{"formula": "hcp Hf", "sg": "P63/mmc", "xc": "PET-MAD-S 1.6 (machine-learned potential)", "remark": "without LO-TO splitting", "highest phonon wavenumber at q = 0 (without LO–TO splitting) [cm⁻¹]": 110}
{"formula": "YGa2N3", "sg": "Cmcm", "xc": "DFT (r2SCAN)", "remark": "without LO-TO splitting", "highest phonon wavenumber at q = 0 (without LO–TO splitting) [cm⁻¹]": 756}
{"formula": "Re3Si", "sg": "Pm-3n", "xc": "MACE-MPA-0 (machine-learned potential)", "remark": "without LO-TO splitting", "highest phonon wavenumber at q = 0 (without LO–TO splitting) [cm⁻¹]": 320}
{"formula": "InAlO3", "sg": "R-3c", "xc": "DFT-PBEsol", "remark": "without LO-TO splitting", "highest phonon wavenumber at q = 0 (without LO–TO splitting) [cm⁻¹]": 700}
{"formula": "L12 PdCu3", "sg": "Pm-3m", "case": "ε_biax = +2% in the (111) plane, all other strains zero", "xc": "DFT (r2SCAN)", "remark": "without LO-TO splitting", "highest phonon wavenumber at q = 0 (without LO–TO splitting) [cm⁻¹]": 226}
{"formula": "MgZnO2", "sg": "R-3m", "case": "ε_biax = +1.5% in the (0001) plane, all other strains zero", "xc": "PET-OMat-S (machine-learned potential)", "remark": "without LO-TO splitting", "highest phonon wavenumber at q = 0 (without LO–TO splitting) [cm⁻¹]": 499}
{"formula": "cubic NbC", "case": "constrained to the NbN lattice", "xc": "DFT-PBEsol", "remark": "without LO-TO splitting", "highest phonon wavenumber at q = 0 (without LO–TO splitting) [cm⁻¹]": 592, "measured": "unstrained NbC (Fm-3m): zone-centre TO phonon = 17 THz (zone-centre optical mode, TO and LO not distinguished)"}
{"formula": "NiPtCuAl", "sg": "F-43m", "xc": "EAM (force field)", "remark": "without LO-TO splitting", "highest phonon wavenumber at q = 0 (without LO–TO splitting) [cm⁻¹]": 297}
{"formula": "BaZrS3", "sg": "P63/mmc", "xc": "PET-OMat-S (machine-learned potential)", "remark": "without LO-TO splitting", "highest phonon wavenumber at q = 0 (without LO–TO splitting) [cm⁻¹]": 354}
{"formula": "HfZr2TiS8", "sg": "I-42m", "xc": "DFT (r2SCAN)", "remark": "without LO-TO splitting", "highest phonon wavenumber at q = 0 (without LO–TO splitting) [cm⁻¹]": 406}
{"formula": "CdZnO2", "sg": "P3m1", "case": "-1.5% biaxial strain in the (0001) plane", "xc": "DFT-PBEsol", "remark": "without LO-TO splitting", "highest phonon wavenumber at q = 0 (without LO–TO splitting) [cm⁻¹]": 550}
{"formula": "CsCl-type MgPd", "sg": "Pm-3m", "xc": "DFT (LDA)", "remark": "without LO-TO splitting", "highest phonon wavenumber at q = 0 (without LO–TO splitting) [cm⁻¹]": 255}
{"formula": "CoZrP2", "sg": "P4/nmm", "xc": "DFT-PBE", "remark": "without LO-TO splitting", "highest phonon wavenumber at q = 0 (without LO–TO splitting) [cm⁻¹]": 381}
{"formula": "CdZn3S3Se", "sg": "Cm", "case": "+1.6% biaxial strain in the (001) plane, other dimensions held", "xc": "DFT-PBE", "remark": "without LO-TO splitting", "highest phonon wavenumber at q = 0 (without LO–TO splitting) [cm⁻¹]": 293}
{"formula": "CaF2-type CoSi2", "case": "(111) biaxial strain, ε = -0.75%", "xc": "DFT-PBEsol", "remark": "without LO-TO splitting", "highest phonon wavenumber at q = 0 (without LO–TO splitting) [cm⁻¹]": 353}
{"formula": "cubic WO3", "case": "-3% [111] uniaxial strain", "xc": "DFT-PBE", "remark": "without LO-TO splitting", "highest phonon wavenumber at q = 0 (without LO–TO splitting) [cm⁻¹]": 584}
{"formula": "Cd2STe", "sg": "P-4m2", "xc": "PET-OMat-S (machine-learned potential)", "remark": "without LO-TO splitting", "highest phonon wavenumber at q = 0 (without LO–TO splitting) [cm⁻¹]": 221}
{"formula": "InAl2P2Sb", "sg": "P3m1", "xc": "DFT-PBEsol", "remark": "without LO-TO splitting", "highest phonon wavenumber at q = 0 (without LO–TO splitting) [cm⁻¹]": 420}
{"formula": "LiSbTe2", "sg": "P-3m1", "case": "-3% uniaxial strain along [0001]", "xc": "DFT-PBEsol", "remark": "without LO-TO splitting", "highest phonon wavenumber at q = 0 (without LO–TO splitting) [cm⁻¹]": 261}
{"formula": "WP2", "sg": "P63/mmc", "xc": "DFT-PBE", "remark": "without LO-TO splitting", "highest phonon wavenumber at q = 0 (without LO–TO splitting) [cm⁻¹]": 553, "measured": "WP2 (C2/m): highest zone-centre phonon = 508 cm⁻¹ (single crystal, Raman scattering)"}
{"formula": "Cu2InAlO4", "sg": "P2/m", "xc": "SevenNet-0+D3(BJ) (machine-learned potential)", "remark": "without LO-TO splitting", "highest phonon wavenumber at q = 0 (without LO–TO splitting) [cm⁻¹]": 687}
{"formula": "AuNiCd2Pb2", "sg": "F222", "xc": "SevenNet-l3i5 (machine-learned potential)", "remark": "without LO-TO splitting", "highest phonon wavenumber at q = 0 (without LO–TO splitting) [cm⁻¹]": 181}
{"formula": "SnGe3", "sg": "P-4m2", "case": "(100) biaxial strain, ε = -1%", "xc": "GFN1-xTB (tight binding)", "remark": "without LO-TO splitting", "highest phonon wavenumber at q = 0 (without LO–TO splitting) [cm⁻¹]": 235}
{"formula": "K2BrI", "sg": "P4/mmm", "xc": "DFT-PBEsol", "remark": "without LO-TO splitting", "highest phonon wavenumber at q = 0 (without LO–TO splitting) [cm⁻¹]": 132}
{"formula": "Sc2YN3", "sg": "P-3m1", "xc": "SevenNet-l3i5 (machine-learned potential)", "remark": "without LO-TO splitting", "highest phonon wavenumber at q = 0 (without LO–TO splitting) [cm⁻¹]": 614}
{"formula": "MoS2", "case": "2D sheet, +0.8% in-plane uniaxial strain perpendicular to the shortest lattice vector", "xc": "SevenNet-l3i5 (machine-learned potential)", "remark": "without LO-TO splitting", "highest phonon wavenumber at q = 0 (without LO–TO splitting) [cm⁻¹]": 467}
{"formula": "Ga4PAs3", "sg": "Amm2", "case": "(001) biaxial strain, ε = -1.5%", "xc": "DFT (r2SCAN)", "remark": "without LO-TO splitting", "highest phonon wavenumber at q = 0 (without LO–TO splitting) [cm⁻¹]": 353}
{"formula": "rock-salt BaS", "sg": "Fm-3m", "xc": "PET-OMAD-S (machine-learned potential)", "remark": "without LO-TO splitting", "highest phonon wavenumber at q = 0 (without LO–TO splitting) [cm⁻¹]": 143, "measured": "highest zone-centre phonon = 150 cm⁻¹ (infrared reflection TO mode)"}
{"formula": "B2 YZn", "sg": "Pm-3m", "xc": "DFT-PBE", "remark": "without LO-TO splitting", "highest phonon wavenumber at q = 0 (without LO–TO splitting) [cm⁻¹]": 148}
{"formula": "Ti2CSn MAX phase", "xc": "DFT (r2SCAN)", "remark": "without LO-TO splitting", "highest phonon wavenumber at q = 0 (without LO–TO splitting) [cm⁻¹]": 609}
{"formula": "MnFeNi6", "sg": "Cmmm", "xc": "MEAM (force field)", "remark": "without LO-TO splitting", "highest phonon wavenumber at q = 0 (without LO–TO splitting) [cm⁻¹]": 307}
{"formula": "FeCoO3", "sg": "R-3", "xc": "PET-OMat-S (machine-learned potential)", "remark": "without LO-TO splitting", "highest phonon wavenumber at q = 0 (without LO–TO splitting) [cm⁻¹]": 667}